Computed values

orthorhombic SrBi2Nb2O9 (strontium bismuth niobium oxide) (Cmc2_1, #36) / DFT-LDA (remark: without LO-TO splitting) / highest optical phonon frequency at Γ 890 1/cm
geikielite (MgTiO3) (R-3, #148) / SCAN (remark: without LO-TO splitting) / highest optical phonon frequency at Γ 723 1/cm; vs measured: highest zone-centre phonon = 714 cm⁻¹ (powder, 293 K, Raman spectroscopy)
Ag2MoO4 (Fd-3m) / B3LYP (remark: without LO-TO splitting) / highest optical phonon frequency at Γ 889 1/cm; vs measured: highest zone-centre phonon = 873 cm⁻¹ (powder, micro-Raman)
cubic double perovskite Ba2MgWO6 / DFT (PBEsol) (remark: without LO-TO splitting) / highest optical phonon frequency at Γ 806 1/cm; vs measured: highest zone-centre phonon = 813 cm⁻¹ (powder, Raman)
cubic ZrO2 (Fm-3m) / RPBE (remark: without LO-TO splitting) / highest optical phonon frequency at Γ 537 1/cm; vs measured: ZrO2 (monoclinic, P21/c): highest zone-centre phonon = 757 cm⁻¹ (highest Raman-active mode, Raman spectroscopy)
corundum-type Mg4Ta2O9 / r2SCAN+rVV10 (remark: without LO-TO splitting) / highest optical phonon frequency at Γ 822 1/cm; vs measured: highest zone-centre phonon = 823 cm⁻¹ (powder, 84 K, Raman scattering)
calcite-type FeBO3 / r2SCAN+U, harmonic (remark: without LO-TO splitting) / highest optical phonon frequency at Γ 1228 1/cm
altaite (PbTe) / HSE06+D3 (remark: without LO-TO splitting) / highest optical phonon frequency at Γ 46 1/cm; vs measured: highest zone-centre phonon = 31.7 cm⁻¹ (a transverse optical mode, at 300 K)
orthorhombic TbMnO3 / RPBE (remark: without LO-TO splitting) / highest optical phonon frequency at Γ 602 1/cm; vs measured: highest zone-centre phonon = 644.4 cm⁻¹ (orthorhombic perovskite, single crystal, 300 K, far-infrared reflectivity)
wurtzite InN / MS2 (remark: without LO-TO splitting) / highest optical phonon frequency at Γ 564 1/cm; vs measured: InN (F-43m): highest zone-centre phonon = 457 cm⁻¹ (film, Raman scattering)
rock-salt NaF / HSE06+D3 (remark: without LO-TO splitting) / highest optical phonon frequency at Γ 274 1/cm; vs measured: highest zone-centre phonon = 250.5 cm⁻¹
rock-salt EuS / vdW-DF3-opt2 (remark: without LO-TO splitting) / highest optical phonon frequency at Γ 216 1/cm; vs measured: zone-centre TO phonon = 186.5 cm⁻¹ (cubic, 2 K, IR measurement)
tetragonal WOCl4 (I4, #79) / revTPSS (remark: it relaxed far from the starting structure; without LO-TO splitting) / highest optical phonon frequency at Γ 810 1/cm
β-MnS (F-43m, #216) / vdW-DF3-opt2 (remark: without LO-TO splitting) / highest optical phonon frequency at Γ 299 1/cm; vs measured: MnS (rock salt, Fm-3m): highest zone-centre phonon = 185 cm⁻¹ (infrared reflectance)
CsCl-type CsI (Pm-3m, #221) / vdW-DF2 (remark: without LO-TO splitting) / highest optical phonon frequency at Γ 57 1/cm; vs measured: highest zone-centre phonon = 63.71 cm⁻¹ (measured phonon dispersion)
HgCl (I4/mmm) / HSE06 hybrid DFT (remark: without LO-TO splitting) / highest optical phonon frequency at Γ 287 1/cm; vs measured: highest zone-centre phonon = 270 cm⁻¹ (A1g symmetric Hg-Cl stretch, Raman)
tetragonal Mn3O4 (manganese oxide) (I4_1/amd, #141) / SCAN (remark: without LO-TO splitting) / highest optical phonon frequency at Γ 640 1/cm; vs measured: highest zone-centre phonon = 660 cm⁻¹ (tetragonal spinel, single crystal, 300 K, Raman scattering)
tetragonal BiOCl (P4/nmm, #129) / DFT (PBE) (remark: without LO-TO splitting) / highest optical phonon frequency at Γ 474 1/cm
rock-salt SrSe (Fm-3m, #225) / r2SCAN-L (remark: without LO-TO splitting) / highest optical phonon frequency at Γ 136 1/cm; vs measured: zone-centre TO phonon = 141 cm⁻¹
bromellite (BeO) / MS2 (remark: without LO-TO splitting) / highest optical phonon frequency at Γ 888 1/cm; vs measured: highest zone-centre phonon = 1097 cm⁻¹ (bromellite, Raman)
tetragonal BaWO4 / HSEsol (remark: without LO-TO splitting) / highest optical phonon frequency at Γ 969 1/cm; vs measured: highest zone-centre phonon = 926 cm⁻¹ (scheelite, single crystal, 300 K, Raman scattering)
zinc-blende InAs / DFT (PBEsol) (remark: without LO-TO splitting) / highest optical phonon frequency at Γ 209 1/cm; vs measured: highest zone-centre phonon = 221.8 cm⁻¹ (polycrystal, 295 K, micro-Raman)
K2CrO4 (Pnma) / B3LYP (remark: without LO-TO splitting) / highest optical phonon frequency at Γ 967 1/cm
trigonal Rb2ZrF6 (rubidium zirconium fluoride) (P-3m1, #164) / r2SCANh (remark: without LO-TO splitting) / highest optical phonon frequency at Γ 585 1/cm